Simulation summary

r²SCAN gives orthorhombic perovskite GaNdO3 a longitudinal velocity of sound of 6.38 km/s, a transverse acoustic velocity of 3.46 km/s and a Debye temp. of 506 K. In experiments on GaNdO3 (Pnma), the Debye temperature is 514.2 K (77 K, from elastic constants, ultrasonic elastic constants).

revPBE+D3 predicts that rock-salt EuS (Fm-3m) has a longitudinal velocity of sound of 4.19 km/s, a transverse acoustic velocity of 2.58 km/s and a Debye temp. of 285 K. In the lab, it shows a Debye temperature of 208 K (calorimetric, specific heat).

revPBE+D3 predicts that Pb2Pd (No. 140) has a longitudinal velocity of sound of 2.98 km/s, a transverse acoustic velocity of 1.39 km/s and a Debye temp. of 164 K. When Pb2Pd (I4/mcm) is measured, the Debye temperature is 147 K (single crystal, calorimetric, normal-state low-temperature specific heat).

optB88-vdW predicts that CaFe4Sb12 (Im-3) has a longitudinal velocity of sound of 4.46 km/s, a transverse acoustic velocity of 2.56 km/s and a Debye temp. of 295 K.

SCAN predicts that alpha-Al has a longitudinal velocity of sound of 6.28 km/s, a transverse acoustic velocity of 2.82 km/s and a Debye temp. of 376 K. Experiment gives it a longitudinal speed of sound of 6.42 km/s (approximate), a transverse speed of sound of 3080 m/s (mean value) and a Debye temperature of 428 K (referred to 0 K).

LAK gives fcc Ca a longitudinal velocity of sound of 4.58 km/s, a transverse acoustic velocity of 2.55 km/s and a Debye temp. of 229 K. Measurements on it find a longitudinal speed of sound of 4180 m/s (fcc (A1), 348 K), a transverse speed of sound of 2210 m/s, or 2.21 km/s (α (Cu type, fcc)) and a Debye temperature of 230 K (compiled low-temperature limit).

MS2 gives Ni2TmB2C (No. 139) a longitudinal velocity of sound of 6.10 km/s, a transverse acoustic velocity of 3.17 km/s and a Debye temp. of 477 K. Measurements on Ni2TmB2C (phase not stated) find a Debye temperature of 320 K (1.5 to 400 K, calorimetric, specific heat).

vdW-DF-cx predicts that C15b Ni5Zr has a longitudinal velocity of sound of 6.15 km/s, a transverse acoustic velocity of 3.30 km/s and a Debye temp. of 477 K. When it is measured, the Debye temperature is 485 K (AuBe5 type).

BEEF-vdW gives LaIn3 (Pm-3m) a longitudinal velocity of sound of 3.38 km/s, a transverse acoustic velocity of 1.91 km/s and a Debye temp. of 207 K. In the lab, it shows a Debye temperature of 170 K (AuCu3 type, calorimetric, specific heat).

RPBE gives YCo3B2 (P6/mmm) a longitudinal velocity of sound of 7.04 km/s, a transverse acoustic velocity of 4.09 km/s and a Debye temp. of 604 K. In the lab, YCo3B2 (P6/mmm) shows a Debye temperature of 573 K (calorimetric, specific heat).

r2SCAN+D3 gives Zn2EuP2 (No. 164) a longitudinal velocity of sound of 4.85 km/s, a transverse acoustic velocity of 2.85 km/s and a Debye temp. of 349 K.

RPBE predicts that cubic SrF2 (Fm-3m) has a longitudinal velocity of sound of 4.84 km/s, a transverse acoustic velocity of 2.67 km/s and a Debye temp. of 339 K. Measurements on it find a longitudinal speed of sound of 5.435 km/s (fluorite), a transverse speed of sound of 2.92 km/s (fluorite) and a Debye temperature of 372.8 K (fluorite, 300 K, from elastic constants, Hill average of single-crystal constants, ultrasonic pulse).